hexagonal LaH3O3 (P63/m) | HSE06 | theoretical max. energy gap near E_F 5.367 eV | theoretical energy separation between the highest filled and lowest empty states 5.367 eV
Au4Pd4Ba3 (I-42m), neutral N_i defect, 33-atom supercell | PBEsol (remark: doubtful: the average over energy may be far from the value at the Fermi level itself, and can even change the other way) | density of states within about 0.4 eV of the Fermi energy 0.277 states/eV per atom
ordered CaAuMg1.5Zn0.5Ga (C2) | r2SCAN+SOC | volume 20.7 Å3/atom
RhRu5 (C2/m), neutral V_Ru defect (site 5 of 5), Rh-rich limit, 36-atom supercell | HSE06 (remark: doubtful: it includes the strain energy of another functional's geometry) | formation energy 3.33 eV
(001) Hf5C4N surface (I4/m), 9.2 Å thick film | r2SCAN+SOC (remark: doubtful: it includes the strain energy of another functional's geometry) | surface energy γ 1.84 J m-2
ZnMg5O6 (P4/mmm), Au_Zn defect, substituted fraction x = 1/4 | DSH (remark: doubtful: the result may owe much to the strain of another method's geometry) | theoretical max. energy gap near E_F 1.865 eV
Sc2Rh6B (Fm-3m), (111) surface, 4.6 Å film | HSEsol | work function φ 4.68 eV
ordered Hg0.2Zn0.8S0.4Te0.6 (Cm), Sb_Zn defect (site 1 of 4), substituted fraction x = 1/12 | PBE0 | theoretical max. energy gap near E_F 0.738 eV | theoretical energy separation between the highest filled and lowest empty states 0.000 eV | M_tot per cell 1 Bohr magnetons | largest on-site spin moment 0.292 Bohr magnetons
(010) ordered AlP0.2As0.2Sb0.6 surface (Imm2), 4.2 Å thick film | LDA | theoretical band gap 1.13 eV
PtTeCl2 (P-1) | DD-RSH-CAM | theoretical band gap 2.00 eV
CuRh5Fe4 (P4/mmm) | PET-OMat-S (machine-learned potential) | incompressibility 178 GPa
ordered Sc0.375Ga0.375Al0.25N (P-4), neutral Ga_Sc defect (site 1 of 2), 32-atom supercell | r2SCAN | average nearest-neighbor outward relaxation at the defect site -0.092 Å | greatest distance moved by any host atom 0.102 Å
(010) Be2MgTe3 surface (Cc), 18.9 Å thick film | HISS | ionization potential 6.04 eV
Zn2PdZr2 (P4/mbm) | vdW-DF-C09 | density of states within about 0.2 eV of the Fermi energy 0.761 states/eV per atom
(11-20) AuBa2P surface (R3m), 4.6 Å thick film | HISS+SOC | theoretical band gap 1.72 eV
AgZrHf (P4/nmm), Au_Ag defect, substituted fraction x = 1/8 | r2SCAN | density of states within about 0.4 eV of the Fermi energy 0.891 states/eV per atom
L21 Co2MnGe, In_Co defect, substituted fraction x = 1/16 | PBEsol | lattice parameter a 5.721 Å | mean distance between the dopant and its 8 nearest neighbours 2.606 Å | ΔV_atom/V_atom 3.629 %
SnS2 (I-42d), Sb substituting for Sn, 1 in 10 | PET-OMat-S (machine-learned potential) | energy of substitution 1.33 eV
AgSr2O2Br (R-3m), Pb_Ag defect, substituted fraction x = 1/4 | HSE06 | theoretical max. energy gap near E_F 1.511 eV | theoretical energy separation between the highest filled and lowest empty states 0.836 eV | M_tot per cell 1 Bohr magnetons | largest on-site spin moment 0.226 Bohr magnetons
Sb3AsS6, neutral As-on-Sb antisite (3-fold site) in a sheet, 40-atom cell | MS-B86bl (remark: doubtful) | ionization potential 5.37 eV
NbRh3 (Pm-3m), Al substituting for Rh, 4.17% Al | OFR2 | density of states within about 0.4 eV of the Fermi energy 0.602 states/eV per atom
NiCa4O6 (R-3c) | HISS | theoretical max. energy gap near E_F 3.579 eV | theoretical energy separation between the highest filled and lowest empty states 3.579 eV
IrNi5 (Amm2) | r2SCAN | volume 11.3 Å3/atom
ZnMoO4 (C2/m), N substituting for O (site 3 of 5), 1 in 16 | HSE06 | theoretical max. energy gap near E_F 2.794 eV | theoretical energy separation between the highest filled and lowest empty states 2.794 eV | M_tot per cell 1 Bohr magnetons | largest on-site spin moment 0.697 Bohr magnetons; vs experiment: undoped ZnMoO4 (P2/c): band gap = 3.17 eV (powder, diffuse reflectance)